Computed values

DFT (PBE) run on orthorhombic CoNi3O4 (Cmmm) finished: lattice constant a = 6.020 Å, unit-cell parameter b = 8.428 Å, cell parameter along the c axis = 2.995 Å
DFT (r2SCAN) run on hexagonal TaNbN2 (P-6) finished: lattice constant a = 5.218 Å, cell parameter along the c axis = 5.829 Å
DFT (PBEsol) run on cubic LaIn3 (Pm-3m) finished: lattice constant a = 4.704 Å, density = 7.713 g/cm3, avg. NN distance rNN = 3.326 Å, smallest interatomic separation = 3.326 Å [experiment: a = 4.732 Å]
DFT (PBEsol) run on rock salt NbC (Fm-3m) finished: lattice constant a = 4.451 Å, density = 7.901 g/cm3, avg. NN distance rNN = 2.226 Å, mean separation ⟨d⟩ between niobium and its 6 closest neighbors = 2.226 Å [experiment: a = 4.44 Å (NaCl type), density = 7.78 g/cm³ (theoretical density)]
DFT (PBE) run on monoclinic Sc3AlN4 (C2/m) finished: lattice constant a = 10.33 Å, unit-cell parameter b = 3.120 Å, cell parameter along the c axis = 5.427 Å, density = 4.195 g/cm3, avg. NN distance rNN = 2.175 Å, conventional-cell β = 99.53 °
DFT (PBE) run on InGaO2, two-dimensional structure finished: lattice constant a = 3.280 Å, thickness d from the bottommost to the topmost atom = 4.242 Å
DFT (r2SCAN) run on half-Heusler ZrCoSb, silicon incorporated on the antimony sublattice (Si_Sb), 1 in 8 finished: lattice constant a = 6.035 Å, average distance from the dopant site to its 4 nearest neighbors = 2.559 Å, relative change in mean atomic volume = -1.516 %
DFT (PBE) run on rhombohedral GeSe finished: lattice constant a = 3.977 Å, cell parameter along the c axis = 10.34 Å, density = 5.332 g/cm3, avg. NN distance rNN = 2.672 Å, mean separation ⟨d⟩ between selenium and its 3 closest neighbors = 2.672 Å [experiment: c = 10.01 Å (powder XRD); GeSe (orthorhombic, Pnma): density = 5.6 g/cm³ (298 K)]
DFT (PBE) run on trigonal MgZn2S2Se (P3m1) finished: lattice constant a = 3.964 Å, cell parameter along the c axis = 9.804 Å, density = 3.710 g/cm3, avg. NN distance rNN = 2.410 Å, smallest interatomic separation = 2.355 Å
DFT (PBE) run on hcp Hf finished: lattice constant a = 3.207 Å, cell parameter along the c axis = 5.063 Å, density = 13.14 g/cm3, avg. NN distance rNN = 3.136 Å, smallest interatomic separation = 3.136 Å [experiment: a = 3.198, c = 5.061 Å (α, A3), density = 13.29 g/cm³]
DFT (PBEsol) run on HfTiSi2C4 (P3m1), In substituting for Si (site 1 of 2), 1 in 8 finished: lattice constant a = 3.264 Å, cell parameter along the c axis = 10.95 Å, average distance from the dopant site to its 4 nearest neighbors = 2.205 Å, relative change in mean atomic volume = 2.850 %
DFT (PBEsol) run on tetragonal BiTa2Ge2Sb (P4mm) finished: lattice constant a = 3.755 Å, cell parameter along the c axis = 8.219 Å, density = 12.01 g/cm3, avg. NN distance rNN = 2.761 Å, mean separation ⟨d⟩ between tantalum and its 9 closest neighbors = 2.845 Å
DFT (PBE) run on monoclinic Ru2PtNi (C2/m) finished: lattice constant a = 8.907 Å, unit-cell parameter b = 2.698 Å, cell parameter along the c axis = 4.603 Å, density = 13.92 g/cm3, avg. NN distance rNN = 2.619 Å, conventional-cell β = 100.4 °
DFT-LDA run on tetragonal WAs (I4_1md) finished: lattice constant a = 3.327 Å, cell parameter along the c axis = 11.40 Å, density = 13.62 g/cm3, avg. NN distance rNN = 2.532 Å, smallest interatomic separation = 2.532 Å
PBE+D3(BJ) run on rhombohedral PbSiAs2 (R3m) finished: lattice constant a = 3.876 Å, cell parameter along the c axis = 26.04 Å, density = 5.663 g/cm3, avg. NN distance rNN = 2.460 Å, mean interlayer spacing ⟨d⟩ = 8.681 Å
DFT (PBE) run on rhombohedral ScAlGa2N4 (R3m), under +0.8% of biaxial strain in the (0001) plane finished: lattice constant a = 3.068 Å, cell parameter along the c axis = 29.51 Å